{"formula": "AgCu2Al", "sg": "F-43m", "case": "at 3 GPa", "xc": "EAM (force field)", "volume [Å³/atom]": 14}
{"formula": "NaCrSe2", "sg": "R-3m", "xc": "GGA-PBE", "volume [Å³/atom]": 21, "measured": "volume = 20.50 Å³/atom (300 K, diffraction)"}